First-principles data

We ran TASK on C6H6N4O2 (P-1, No. 2) (at a pressure of 6 GPa) and found that its theoretical bandgap energy is 2.68 eV.
We ran r²SCAN+rVV10+SOC on C7H5IO2 (P21, No. 4) and found that its theoretical bandgap energy is 2.35 eV.
We ran evGW0@r²SCAN on CuAg3Hg2Si2S8 (P1) (at 0.5 GPa) and found that its theoretical bandgap energy is 1.37 eV.
When the Eu-Au compound EuAu (Cmcm, No. 63) is calculated with EV93, the theoretical bandgap energy is 0.00 eV.
We ran HSE06+D3(BJ) on RuS4 (C2/c) and found that its theoretical bandgap energy is 0.00 eV.
When the Ni-Ag-Pd-Sn compound Ni4AgPdSn8 (C2/m, No. 12) (biaxial ε∥ = -1%, (001) plane) is calculated with PBEsol, the theoretical bandgap energy is 0.00 eV.
We ran HISS on the La-Mg-Ga compound LaMgGa (P63/mmc, No. 194) and found that its theoretical bandgap energy is 0.00 eV.
When Pt4P2O9 (Pnma) is calculated with r²SCAN+rVV10, the theoretical bandgap energy is 0.34 eV.
We ran GW (G0W0@r²SCAN) on LaScAl2O6 (lanthanum scandium aluminum oxide) (P-3m1, No. 164) (+1% [11-20] uniaxial strain) and found that its theoretical bandgap energy is 5.38 eV.
When the Cr-Rh-Cu compound Cr2RhCu (P4/mmm, No. 123) is calculated with HSE12, the theoretical bandgap energy is 0.00 eV.
When ordered Ge2.5Si2.5C (Cm, No. 8) (+2.4% [010] uniaxial strain) is calculated with GFN1-xTB (tight binding), the theoretical bandgap energy is 0.00 eV.
When C20F14N4 (P-1, No. 2) (at a pressure of 3 GPa) is calculated with HLE17, the theoretical bandgap energy is 1.75 eV.
When the Sc-Pd compound ScPd3 (Pm-3m, No. 221) (using the lattice parameters of CmPd3) is calculated with HSE12s, the theoretical bandgap energy is 0.00 eV.
When Fe2Co5 (R-3m) is calculated with PBEsol, the theoretical bandgap energy is 0.00 eV.
When Zr2WSi2 (zirconium tungsten silicide) (P4/mbm, No. 127) (biaxial ε∥ = +0.8%, (001) plane) is calculated with r²SCAN, the theoretical bandgap energy is 0.00 eV.
In the lab, PbSe0.5Te0.5 (alloy, Fm-3m) shows a band gap of 0.3 eV (300 K, optical gap). When ordered PbSe0.5Te0.5 (Pmn21, No. 31) is calculated with GW (G0W0@HSE06), the theoretical bandgap energy is 0.99 eV.
When IrPtNi2Al4 (R-3m) is calculated with HSE06, the theoretical bandgap energy is 0.00 eV.
We ran HSE12 on Sc2PSe (Pmmn, No. 59) (biaxial ε∥ = -0.75%, (001) plane) and found that its theoretical bandgap energy is 0.00 eV.
When BaTi2O5 (C2) is measured, the optical gap is 3.4 eV (roughly, at an unstated temperature, from the optical absorption edge, on a single crystal). We ran HSE06 on BaTi2O5 (Pnma) (+1.5% biaxial strain in the (100) plane, other dimensions held) and found that its theoretical bandgap energy is 4.45 eV.
When C4H10F4GeS2 (P21/c) is calculated with SCAN0, the theoretical bandgap energy is 6.93 eV.
We ran BLYP on V2Ti2CN3 (Cmmm, No. 65) and found that its theoretical bandgap energy is 0.00 eV.
When the Hf-Ti-Zr-In compound HfTiZr4In4 (P4/m, No. 83) is calculated with HSE06, the theoretical bandgap energy is 0.00 eV.
When C28H32HgO9 (C2, No. 5) is calculated with DD-r²SCANH, the theoretical bandgap energy is 4.78 eV.
Experimentally, TiNi (austenite, Pm-3m) has a band gap of 0 eV (metallic, no gap). We ran HSE06 on TiNi (R-3m) and found that its theoretical bandgap energy is 0.00 eV.